DFT results

Pd2AuZn (Fm-3m, No. 225), (110) surface, 11.0 Å thick layer by vdW-DF3-opt1 → calculated VBM–CBM gap 0.0 eV
CuAl3 (P-3m1, No. 164) by BEEF-vdW → DOS within ~0.4 eV of EF 0.359 states/eV per atom
Mo2GaC MAX phase, (10-10) surface, 7.9 Å thick layer by r²SCAN → mean nearest-neighbour distance 2.212 Å, distance between the top and bottom atomic planes of the slab 6.545 Å, separation of the closest pair of atoms 2.043 Å
Mg3MnO4 (I4/mmm), (100) surface, 10.6 Å film by PBEsol (remark: not the ground state) → electron work function 2.0 eV
Na2TlPO4 (I-42m), N substituting for O, 1 in 16 by r²SCAN → cell parameter a 5.588 Å, c 7.436 Å, d_avg (doped site to nearest atom) 1.651 Å, per-atom volume change ΔV/V0 0.184 %
zinc blende beryllium telluride by HSE06 → calculated largest gap near EF 2.758 eV, calculated energy gap between occupied and unoccupied states 2.758 eV; vs experiment: band gap = 2.7 eV (zincblende)
Li2PbSnS2Se2 (C2), neutral S vacancy, 32-atom cell by PBE0 → calculated largest gap near EF 2.969 eV, calculated energy gap between occupied and unoccupied states 2.969 eV
Ti3Rh2NiGaAl2 (Amm2, No. 38) by r²SCAN → DOS within ~0.4 eV of EF 0.470 states/eV per atom
sodium bismuthide (P-3c1, No. 165) by PBEsol → atomic volume 31 Å3/atom
LaYPdCu (F-43m, No. 216), (110) surface, 7.5 Å thick layer by r²SCAN → mean nearest-neighbour distance 2.943 Å, distance between the top and bottom atomic planes of the slab 5.303 Å, separation of the closest pair of atoms 2.819 Å
Sc8As3SeS4 (R-3m, No. 166), I_S defect (site 1 of 2), sublattice concentration 1/8 by r²SCAN → substitutional energy 3.6 eV
Ca10LiIn (P-1, No. 2) by HSE06 → atomic volume 39 Å3/atom
HfRh2Zn (Fm-3m), Au substituting for Rh, 1 in 16 by HSE06 → DOS within ~0.4 eV of EF 0.290 states/eV per atom
CeCuOTe (P4/nmm, No. 129) by optPBE-vdW → DOS within ~0.2 eV of EF 1.492 states/eV per atom, spin polarization ratio near the Fermi energy 99.48 %, highest spin magnetic moment among all atomic sites 0.918 μ_B
BaO8Cl2 (Fddd, No. 70), F_O defect (2-fold site), sublattice concentration 1/32 by r²SCAN → total magnetic moment per cell 1 μ_B, highest spin magnetic moment among all atomic sites 0.314 μ_B
magnesium sulfide (P4_2/mnm, No. 136) by LMBJ → calculated largest gap near EF 5.059 eV, calculated energy gap between occupied and unoccupied states 5.059 eV
Al2In3GaN2As4 (Cm) by r²SCAN (remark: doubtful: the cell and its end members may not have kept one structure) → E_mix (ref. In5GaN2As4 and Al5GaN2As4, both Cm) 87.74 meV per atom
cubic hafnium(IV) nitride (I-43d, No. 220), Co_Hf defect, sublattice concentration 1/12 by LDA (remark: doubtful) → total magnetic moment per cell 0.180 μ_B, highest spin magnetic moment among all atomic sites 0.083 μ_B
Sr2Pt3AuGe4 (P-4m2, No. 115), v_Pt^{×} defect (5-fold site), 30-atom host supercell by r²SCAN → average outward relaxation of the first-neighbor shell around the defect -0.010 Å, maximum displacement of a host atom from its unrelaxed position 0.282 Å
Zr4GaC2 (Cmcm, No. 63), v_Zr^{×} defect (4-fold site), 42 atoms per supercell, pure elements as reference by r2SCAN+SOC (remark: doubtful: it includes the strain energy of another functional's geometry) → energy of formation 6.3 eV
LaNiCu2 (R3m, No. 160), v_Cu^{×} defect (6-fold site), 32 atoms per supercell, pure elements as reference by PBEsol → energy of formation 1.4 eV
TaNb2C3 (P4/nmm, No. 129), (100) surface, 6.3 Å thick layer by SG4 → DOS within ~0.2 eV of EF 0.438 states/eV per atom
TiRh5Ga4 (P4/mmm, No. 123), (110) surface, 8.3 Å thick layer by HSE06 → electron work function 4.7 eV
Hf2FeCu (Fm-3m, No. 225) by r²SCAN → cell parameter a 6.382 Å, mass density 12.18 g cm⁻³, mean nearest-neighbour distance 2.763 Å, separation of the closest pair of atoms 2.763 Å
La2HfZrO7 (Imma, No. 74), v_La^{×} defect (site 2 of 2), 44-atom host supercell by r²SCAN → average outward relaxation of the first-neighbor shell around the defect 0.185 Å, maximum displacement of a host atom from its unrelaxed position 0.261 Å
Hf5IrNi2 (Fmmm, No. 69), v_Ir^{×} defect, 32 atoms per supercell, pure elements as reference by vdW-DF2 (remark: doubtful: it includes the strain energy of another functional's geometry) → energy of formation 3.6 eV
Hf3ZrN2 (P-3m1, No. 164), Mo_Zr defect, sublattice concentration 1/6 by r2SCAN+SOC (remark: doubtful: it includes the strain energy of another functional's geometry) → substitutional energy 1.5 eV
Y3Cu4Si4 (C2/m), Li substituting for Cu, 1 in 12 by r²SCAN → DOS within ~0.4 eV of EF 0.223 states/eV per atom
PtNi2Si3 (R3m, No. 160), Al_Si defect (site 1 of 3), sublattice concentration 1/12 by PBEsol → substitutional energy -0.4 eV
Cs2SrZn2S4 (C2/m, No. 12) by HISS → electron effective mass m* 0.30 m₀
Ca4CuAg3Te4F4 (I-42m) by LAK (remark: doubtful: it includes the strain energy of another functional's geometry) → E_f -2.0 eV/atom
YRhAu2 (I-4m2, No. 119), Y_Au^{×} defect (site 2 of 2), 32 atoms per supercell, pure elements as reference by SevenNet-0 (machine-learned potential) → energy of formation -0.2 eV